DFT results

Measurements on Ti2O3 (corundum, R-3c) find a band gap of 0.1 eV (approximate, low-temperature insulating phase). We ran r2SCAN+SOC on Th2S3-type titanium(III) oxide (Pnma, orthorhombic) and found that its computed maximum bandgap in the neighbourhood of the Fermi energy is 1.481 eV and its computed occupied-unoccupied gap is 0.391 eV. When orthorhombic ordered Sn0.125Ge0.125Si0.75 (Amm2, orthorhombic) is calculated with r2SCAN, the computed maximum bandgap in the neighbourhood of the Fermi energy is 0.219 eV and the computed occupied-unoccupied gap is 0.219 eV. Experiment gives undoped Al0.25Ga0.25In0.5P (alloy, F-43m) a band gap of 2.25 eV (disordered alloy, at direct-indirect crossover composition). We ran PBEsol+D3(BJ) on a neutral P vacancy (next to 1 Ga and 3 In) in In2GaAlP4 (Pc) (32-atom cell) and found that its computed maximum bandgap in the neighbourhood of the Fermi energy is 0.739 eV and its computed occupied-unoccupied gap is 0.000 eV. We ran r2SCAN on the Al_Zn defect in triclinic ZnIn3AsTe4 (P1, triclinic) (on 1 of 4 sublattice sites) and found that its computed maximum bandgap in the neighbourhood of the Fermi energy is 1.055 eV and its computed occupied-unoccupied gap is 0.000 eV. We ran HSE06 on the Cl_S defect in orthorhombic ordered MgS0.25Te0.75 (Pmm2, orthorhombic) (on 1 of 4 sublattice sites) and found that its computed maximum bandgap in the neighbourhood of the Fermi energy is 2.418 eV and its computed occupied-unoccupied gap is 0.000 eV. We ran HSE12 on the Ba_Sr defect in cubic Sr4As2Te (Fd-3m, cubic) (3.12% Ba doping) (remark: doubtful: differences from other cells or methods may come from unequal k-meshes, smearings or other settings) and found that its computed maximum bandgap in the neighbourhood of the Fermi energy is 2.090 eV and its computed occupied-unoccupied gap is 2.090 eV. We ran LDA on wurtz-stannite Cu2HgSiS4 and found that its computed maximum bandgap in the neighbourhood of the Fermi energy is 0.450 eV and its computed occupied-unoccupied gap is 0.450 eV. When Bi substituting for Te (next to 1 La, 3 Na and 2 Sb) in Na2LaSbTe4 (P2/m) (1 in 16) is calculated with RS-DDH, the computed maximum bandgap in the neighbourhood of the Fermi energy is 0.824 eV, the computed occupied-unoccupied gap is 0.361 eV, the total spin moment per cell is 1 μ_B and the maximum atom-resolved spin moment is 0.314 μ_B. In experiments on ZnSiP2 (I-42d), the band gap is 2.07 eV (chalcopyrite). When chalcopyrite zinc silicon phosphide (I-42d, tetragonal) is calculated with GW (G0W0@r2SCAN), the computed maximum bandgap in the neighbourhood of the Fermi energy is 1.946 eV and the computed occupied-unoccupied gap is 1.946 eV. When Bi substituting for Ca in CaLaCuSSe2 (Cmcm) (1 in 6) is calculated with HSE06, the computed maximum bandgap in the neighbourhood of the Fermi energy is 1.227 eV and the computed occupied-unoccupied gap is 0.000 eV. When the Li_Zn defect in rhombohedral Hg3ZnSTe3 (R3m, rhombohedral) (on 1 of 4 sublattice sites) is calculated with HSE06, the computed maximum bandgap in the neighbourhood of the Fermi energy is 0.632 eV and the computed occupied-unoccupied gap is 0.000 eV. We ran HISS+SOC on monoclinic Na2TlAs (P2_1/m, monoclinic) and found that its computed maximum bandgap in the neighbourhood of the Fermi energy is 0.694 eV and its computed occupied-unoccupied gap is 0.694 eV. We ran r2SCAN on a neutral O vacancy (site 1 of 4) in Cu2NiSiO5 (C2/m) (36-atom cell) and found that its computed maximum bandgap in the neighbourhood of the Fermi energy is 0.570 eV and its computed occupied-unoccupied gap is 0.570 eV. We ran HSE06 on triclinic Cu2HfSe3 (P-1, triclinic) and found that its computed maximum bandgap in the neighbourhood of the Fermi energy is 1.279 eV and its computed occupied-unoccupied gap is 1.279 eV. When undoped CsGaS3 (P21/c) is measured, the band gap is 2.78 eV (powder, optical absorption edge). When the Vac_S^0 defect (site 2 of 3) in monoclinic CsGaS3 (P2_1/c, monoclinic) (calculated in a cell of 40 atoms) is calculated with DSH, the computed maximum bandgap in the neighbourhood of the Fermi energy is 5.066 eV and the computed occupied-unoccupied gap is 5.066 eV. We ran AM05 on a neutral Cl vacancy in Cs2BrClF2 (I4mm) (30-atom cell) and found that its computed maximum bandgap in the neighbourhood of the Fermi energy is 1.969 eV and its computed occupied-unoccupied gap is 0.808 eV. When the Cr_Mn defect in rhombohedral Sc2MnTiO6 (R3, rhombohedral) (on 1 of 4 sublattice sites) is calculated with PBEsol, the computed maximum bandgap in the neighbourhood of the Fermi energy is 0.918 eV and the computed occupied-unoccupied gap is 0.000 eV. When NaHF2 (R-3m) is calculated with HSE06@PBE, the computed maximum bandgap in the neighbourhood of the Fermi energy is 9.322 eV and the computed occupied-unoccupied gap is 9.322 eV. When the Vac_O^0 defect (site 1 of 2) in tetragonal Cs3NbO8 (I-42m, tetragonal) (calculated in a cell of 24 atoms) is calculated with HSE06, the computed maximum bandgap in the neighbourhood of the Fermi energy is 4.543 eV and the computed occupied-unoccupied gap is 4.543 eV. We ran HSE06 on tetragonal LiSr2AgO4 (P4/mmm, tetragonal) and found that its computed maximum bandgap in the neighbourhood of the Fermi energy is 2.159 eV and its computed occupied-unoccupied gap is 2.159 eV. When the Mg_Al defect (site 1 of 4) in orthorhombic InAl4P2As3 (Imm2, orthorhombic) (on 1 of 12 sublattice sites) is calculated with HSE06, the computed maximum bandgap in the neighbourhood of the Fermi energy is 1.829 eV and the computed occupied-unoccupied gap is 0.000 eV. We ran HSE06 on Ti substituting for Si in ilmenite-type ZnSiO3 (R-3) (1 in 8) and found that its computed maximum bandgap in the neighbourhood of the Fermi energy is 5.207 eV and its computed occupied-unoccupied gap is 5.207 eV. We ran LDA on the Zr_Ga defect in zinc gallate spinel (on 1 of 8 sublattice sites) and found that its computed maximum bandgap in the neighbourhood of the Fermi energy is 2.379 eV and its computed occupied-unoccupied gap is 0.000 eV. We ran PBEsol on the Cl_S defect in orthorhombic Y2SSe2 (Cmcm, orthorhombic) (on 1 of 6 sublattice sites) and found that its computed maximum bandgap in the neighbourhood of the Fermi energy is 0.384 eV and its computed occupied-unoccupied gap is 0.000 eV.